According to DFT (PBE), CsCl-type CuSc has an incompressibility of 88 GPa.

According to DFT (PBE), O$_{6}$SnSr$_{2}$Ti (space group Pmm2, orthorhombic) has a heat of formation of -2.64 eV/atom.

According to PBEsol+U, Ba$_{3}$OP$_{2}$Zn (space group P4/mmm, tetragonal) has an electron band mass of 0.42 m₀.

When SiO2 (P42/mnm) is measured, the shear modulus is 220 GPa (stishovite, 298 K, Voigt-Reuss-Hill average), the Young's modulus is 531 GPa (ultrasonic sound velocities), the C11 is 453 GPa (stishovite (rutile structure), 298 K), the C12 is 211 GPa (stishovite (rutile structure), 298 K) and the C13 is 192 GPa (single crystal, Brillouin scattering). At the DFT (PBE) level, stishovite (silica) shows a shear modulus (VRH average) of 197.1 GPa, an E$_{VRH}$ of 475.4 GPa, an elastic constant C$_{11}$ of 385.5 GPa, an elastic constant C$_{12}$ of 168.9 GPa and an elastic constant C$_{13}$ of 178.3 GPa.

According to DFT (PBEsol), CuMg$_{14}$MnO$_{16}$ (space group P4/mmm, tetragonal) has an atomic volume of 9.4 A^3/atom.

According to DFT (PBEsol), Ge$_{2}$Si$_{3}$Sn (space group P3m1, trigonal) (under biaxial strain of -0.5% in the (0001) plane) has a calculated lowest direct bandgap of 0.207 eV.

At the DFT (PBEsol) level, S$_{5}$SeSn$_{6}$ (space group P-3m1, trigonal) (constrained to the Pb$_{6}$S$_{5}$Se lattice) shows an elastic constant C$_{44}$ of 37.78 GPa, a polycrystalline Poisson's ratio ν (Hill average) of 0.224, an isotropic aggregate V$_{P}$ of 3.996 km/s, a transverse acoustic velocity v$_{T}$ in polycrystalline form of 2.383 km/s and an elastic Debye temperature θ$_{D}$ of 264.6 K.

At the DFT (PBE) level, Cs2AuBiI6 (space group P4/mmm) shows a heat of formation of -0.92 eV/atom.

According to MACE-MPA-0 (machine-learned potential), H$_{2}$HgO$_{4}$Si (space group Pmc2$_{1}$, orthorhombic) has a heat of formation of -1.43 eV/atom.

At the DFT (PBE) level, FePt2Ni9 (space group Cmmm) shows a net magnetic moment μ of 0.80 μB/atom.

At the DFT-LDA level, 1T-NiTe2 (space group P-3m1) (-1% biaxial strain in the (0001) plane) (remark: without LO-TO splitting) shows a highest phonon wavenumber at q = 0 (without LO–TO splitting) of 230 cm^-1.

According to DFT (PBE), Hf$_{2}$MoN$_{4}$Ti (space group R3m, rhombohedral) (under biaxial strain of +0.75% in the (11-20) plane) has an atomic volume of 10.9 A^3/atom.